{"compound": "Sc6NiTe2", "space_group": "P-62m", "system": "-1.6% uniaxial strain along [11-20]", "method": "PBEsol", "a-axis length [Å]": 7.706, "cell parameter along the c axis [Å]": 3.697, "calculated density [g/cc]": 5.163, "mean nearest-neighbour distance [Å]": 2.790, "minimum first-shell coordination distance d_min of Ni [Å]": 2.576, "maximum first-shell Ni–neighbour separation r_max [Å]": 2.652, "expt.": "unstrained Sc6NiTe2 (P-62m): a = 7.741 Å (polycrystal, 295 K, powder X-ray diffraction)"}
{"compound": "Hf4SnGeSi2O16", "space_group": "P-4m2", "method": "HSE06@PBE", "calculated smallest direct gap [eV]": 5.611}
{"compound": "Mo2S2SeTe", "space_group": "P3m1", "system": "+2.4% biaxial strain in the (0001) plane", "method": "PBE+D3(BJ)", "a-axis length [Å]": 3.337, "cell parameter along the c axis [Å]": 12.47, "calculated density [g/cc]": 6.389, "mean nearest-neighbour distance [Å]": 2.514, "minimum first-shell coordination distance d_min of Te [Å]": 2.700, "maximum first-shell Te–neighbour separation r_max [Å]": 2.700}
{"compound": "AlCu₂Ti₃", "space_group": "Pmmn", "system": "uniaxially strained by +1.6% along [010]", "method": "r2SCAN", "volume [A^3/atom]": 15}
{"compound": "Pb₃S₂SnTe₂", "space_group": "P4/mmm", "method": "PET-OMat-S (machine-learned potential)", "lowest optical-branch frequency at the BZ center (negative for an imaginary mode) [cm⁻¹]": -123.3}
{"compound": "SiC", "space_group": "P3m1", "system": "-3% biaxial strain in the (10-10) plane", "method": "PBE", "hole effective mass (harmonic mean over directions) [mₑ]": 0.564, "energy difference ΔE with respect to the unstrained lattice [meV atom⁻¹]": 34.82, "mean biaxial stress (tension positive) [GPa]": -17.67, "expt.": "unstrained SiC (6H, P63mc): hole mass = 1 m_e (single overall value)"}
{"compound": "BaSrSi4", "space_group": "I-4m2", "method": "PBEsol", "volume [A^3/atom]": 23}
{"compound": "Ge₄NiPdPt₂", "space_group": "Pm", "method": "PBEsol", "minimum first-shell coordination distance d_min of Ge [Å]": 2.405, "maximum first-shell Ge–neighbour separation r_max [Å]": 2.885}
{"compound": "Ga₄SSe₂Te", "space_group": "P3m1", "method": "PET-MAD-S 1.6+D3(BJ) (machine-learned potential)", "modulus of rigidity (Hill average) [GPa]": 19.84, "modulus of elasticity (Hill average) [GPa]": 49.47, "c11 [GPa]": 93.88, "c12 [GPa]": 24.79, "c13 [GPa]": 10.59, "c33 [GPa]": 41.30}
{"compound": "FeNi2", "space_group": "I4/mmm", "method": "PET-OMat-S (machine-learned potential)", "remark": "without LO-TO splitting", "ω_max(Γ) [cm⁻¹]": 281}
{"compound": "FeK₂O₆Si₂", "space_group": "C222₁", "method": "r2SCAN", "total magnetic moment per atom [μB/atom]": 0.4}
{"compound": "V12Co8In3C6", "space_group": "Fm-3m", "method": "PBE", "total magnetic moment per atom [μB/atom]": 0.0}
{"compound": "Ga2AsSb", "space_group": "P3m1", "system": "+3% biaxial strain in the (0001) plane, other dimensions held", "method": "rSCAN", "remark": "doubtful: it includes the strain energy of another functional's geometry", "energy difference ΔE with respect to the unstrained lattice [meV atom⁻¹]": 41.32}
{"compound": "Sr3NbTi2O9", "space_group": "P4/mmm", "system": "-1.5% biaxial strain in the (001) plane", "method": "PBE", "remark": "doubtful", "D(E) averaged from about 0.4 eV below to about 0.4 eV above EF [states/eV per atom]": 0.180}
{"compound": "Se₈SnWZr₂", "space_group": "P3m1", "method": "optB88-vdW", "formation energy from the elements [eV atom⁻¹]": -0.8}
{"compound": "GePbSSe", "space_group": "Pmn2₁", "method": "PBE", "remark": "doubtful", "hole effective mass (harmonic mean over directions) [mₑ]": 0.501}
{"compound": "Au₂Sc", "space_group": "I4/mmm", "method": "r2SCAN", "volume [A^3/atom]": 18}
{"compound": "HfSSe", "space_group": "P2/m", "system": "+0.75% biaxial strain in the (100) plane", "method": "HSE06", "calculated band-gap energy [eV]": 1.2}
{"compound": "Bi2O2Se", "space_group": "I4/mmm", "system": "+0.75% uniaxial strain along [001]", "method": "PBEsol", "lowest optical-branch frequency at the BZ center (negative for an imaginary mode) [cm⁻¹]": 57.40}
{"compound": "sarcopside-type Ni₃O₈P₂", "space_group": "P2₁/c", "method": "PBE+U", "a-axis length [Å]": 5.899, "cell length b [Å]": 4.750, "cell parameter along the c axis [Å]": 10.22, "lattice angle β of the conventional cell [°]": 90.80, "expt.": "a = 5.831, b = 4.698, c = 10.11 Å (powder X-ray Rietveld refinement, on the paper's own axes)"}
{"compound": "Cu2In2SnSb", "space_group": "P-4m2", "method": "PBEsol", "volume [A^3/atom]": 21}
{"compound": "Fe₃Ge₆HfMn₃", "space_group": "P2", "method": "PBEsol", "a-axis length [Å]": 4.967, "cell length b [Å]": 7.979, "cell parameter along the c axis [Å]": 4.985, "calculated density [g/cc]": 9.143, "mean nearest-neighbour distance [Å]": 2.487, "lattice angle β of the conventional cell [°]": 119.5}
{"compound": "Si₂Ta", "space_group": "I4/mmm", "method": "SevenNet-0 (machine-learned potential)", "remark": "without LO-TO splitting", "ω_max(Γ) [cm⁻¹]": 279}
{"compound": "Cu₂MgS₂", "space_group": "P4̄m2", "method": "r2SCAN", "volume [A^3/atom]": 17}
{"compound": "Cu₃S₂Se₂V", "space_group": "Cmm2", "system": "biaxially strained by +2.4% in the (010) plane", "method": "PET-OMAD-S+D3(BJ) (machine-learned potential)", "volume [A^3/atom]": 19}
{"compound": "Mo₆TaTi", "space_group": "P4/mmm", "system": "uniaxially strained by +2% along [100]", "method": "SevenNet-l3i5 (machine-learned potential)", "volume [A^3/atom]": 16}
{"compound": "fluorite-type Ga₂Pt", "method": "PBEsol", "c44 [GPa]": 29.63, "Voigt-Reuss-Hill Poisson ratio ν_VRH": 0.416, "longitudinal sound speed in the polycrystalline material [km s⁻¹]": 3.930, "S-wave velocity of the polycrystalline material [km s⁻¹]": 1.490, "Debye temperature from elastic wave velocities [K]": 194.3}
{"compound": "rock-salt MgSe", "space_group": "Fm3̄m", "system": "uniaxially strained by +1.5% along [110]", "method": "PBE", "volume [A^3/atom]": 21}
{"compound": "C₄TaV₃", "space_group": "P6̄m2", "method": "LDA", "remark": "doubtful", "D(E) averaged from about 0.2 eV below to about 0.2 eV above EF [states/eV per atom]": 0.613}
{"compound": "VHI", "space_group": "P63/mmc", "system": "at 4 GPa", "method": "AM05", "D(E) averaged from about 0.2 eV below to about 0.2 eV above EF [states/eV per atom]": 1.108, "spin polarisation of the electronic states near the Fermi level [%]": 100, "maximum local spin moment [μ_B]": 2.699}
{"compound": "SnPbSSe", "space_group": "P3m1", "method": "rev-vdW-DF2", "electron effective mass [mₑ]": 0.36}
{"compound": "F₄MnNa", "space_group": "P2₁/c", "system": "biaxially strained by +3% in the (001) plane", "method": "PBE", "maximum local spin moment [μ_B]": 3.687, "energy difference ΔE with respect to the unstrained lattice [meV atom⁻¹]": 4.163, "mean biaxial stress (tension positive) [GPa]": 1.959, "expt.": "unstrained F4MnNa (P21/c): ordered moment = 3.52 μB (for Mn, neutron diffraction)"}